## Sn4SbAs2 (space group I-42m)
HSE12s results
density of states within about 0.2 eV of the Fermi level: 0.292 states/eV per atom

## K2Hg2AsSb (space group P3m1), (11-20) surface, 4.7 Å film
r2SCAN+D4 results
ionization potential: 3.4 eV

## tetragonal Cu<sub>3</sub>SbSe<sub>4</sub> (space group I-42m), Ag<sub>Cu</sub> (site 1 of 2), 1 in 12
DFT-r2SCAN results
substitution energy: 0.3 eV

## tetragonal LaYNb<sub>2</sub>O<sub>8</sub> (lanthanum yttrium niobium oxide) (space group I-4)
SevenNet-l3i5 (machine-learned potential) results
formation energy: -3.1 eV/atom

## monoclinic ordered Mg<sub>0.5</sub>Zn<sub>0.5</sub>S<sub>0.75</sub>Te<sub>0.25</sub>(010) surface (space group Cm), 10.0 Å film
r2SCAN+rVV10 results
ionization potential: 6.1 eV

## tetragonal Ti<sub>4</sub>Mo intermetallic (space group I4/m)
DFT-PBEsol results
formation energy: 0.0 eV/atom

## YAsTe (space group P4/nmm), neutral As vacancy, 48-atom cell, from the pure elements
DFT-HSE06 results
remark: doubtful: it includes the strain energy of another functional's geometry
formation energy: 1.1 eV

## hexagonal Co<sub>2</sub>Sn<sub>3</sub> intermetallic (space group P6<sub>3</sub>/mmc)
DFT-r2SCAN results
volume: 18 Å³/atom

## Nb5Te (space group Cmmm), (010) surface, 13.7 Å film
DFT-r2SCAN results
work function: 4.9 eV

## tetragonal RuPt<sub>2</sub>NiAl<sub>4</sub> intermetallic (space group I4/mmm), neutral Ni<sub>Ru</sub>, 32-atom cell
DFT-r2SCAN results
mean outward shift of the defect site's first shell of neighbours: 0.001 Å
largest shift of a host atom: 0.116 Å

## monoclinic Ga<sub>3</sub>Al<sub>4</sub>BN<sub>8</sub> (space group Cm)
DFT-HSE06 results
calculated widest gap near the Fermi level: 4.282 eV
calculated gap between filled and empty levels: 4.282 eV

## B2 ScZn
r2SCAN+D3(BJ)-ATM results
volume: 18 Å³/atom
expt.: volume 18.80 Å³/atom (diffraction)

## tetragonal Y<sub>2</sub>Sb (yttrium antimonide) (space group P4/nmm), (100) slab, 11.0 Å film
HISS+SOC results
calculated band gap: 0.0 eV

## tetragonal Rb<sub>2</sub>PdH<sub>4</sub> (rubidium palladium hydride) (space group I4/mmm), (100) slab, 15.0 Å film
SOGGA results
electron affinity: 2.1 eV

## monoclinic ordered Cd<sub>0.25</sub>Zn<sub>0.75</sub>S<sub>0.25</sub>Te<sub>0.75</sub> (space group Pm)
DSH results
calculated widest gap near the Fermi level: 2.105 eV
calculated gap between filled and empty levels: 2.105 eV

## hexagonal BaAg<sub>2</sub> intermetallic (space group P6/mmm), (11-20) slab, 7.2 Å film
DFT-r2SCAN results
calculated band gap: 0.0 eV

## orthorhombic ZrCuSn intermetallic (space group Pnma)
MACE-MPA-0 (machine-learned potential) results
volume: 19 Å³/atom

## orthorhombic Zr<sub>6</sub>NbRh<sub>5</sub> intermetallic (space group Immm)
DFT-r2SCAN results
formation energy: -0.7 eV/atom

## tetragonal ScTaGa intermetallic (space group P4/nmm), (001) slab, 14.9 Å film
BEEF-vdW results
work function: 3.7 eV

## rhombohedral LaSb<sub>5</sub>O<sub>12</sub> (space group R-3m), Sm<sub>La</sub>, 1 in 4
DFT-PBEsol results
net spin moment of the cell: 5 μB
largest spin moment on one atom: 5.077 μB

## CaTi2O4 (space group Cmcm), Fe substituting for Ti, 1 in 12
r2SCAN+rVV10 results
density of states within about 0.4 eV of the Fermi level: 0.346 states/eV per atom
spin polarisation near the Fermi level: -30.80 %
net spin moment of the cell: 2.031 μB
largest spin moment on one atom: 3.382 μB

## NaAcTe2 (space group R-3m), neutral Li interstitial, 28-atom cell, from the pure elements
DFT-r2SCAN results
remark: doubtful
formation energy: 0.0 eV

## Pd2Ga2Al (space group P-3m1), (0001) surface, 10.3 Å film
rev-vdW-DF2 results
work function: 4.5 eV

## tetragonal La<sub>4</sub>RhPd intermetallic (space group P4/mcc)
WC results
remark: doubtful: it includes the strain energy of another functional's geometry
formation energy: -0.5 eV/atom